Compound, Symmetry, System, lab value, Method, Remark, Electron affinity [eV]
Ge1 N2 Zn1, #160, "(11-20) surface plane, 6.4 Å thick layer", -, PBE, -, 4.94
zinc-blende ZnSe, F-43m, "(110) surface, 15.9 Å film", "electron affinity 4.12 eV ((110) face, photoemission ionisation energy minus band gap)", PBE, -, 4.22
corundum-type Ga2O3, -, "(0001) surface plane, 9.0 Å thick layer", Ga2O3 (C2/m): electron affinity 4 eV (approximate), PBE, -, 4.14
ordered GaSe0.75S0.25, #8, "free-standing 2D crystal, 4-layer slab", -, PBEsol+D3, doubtful, 3.91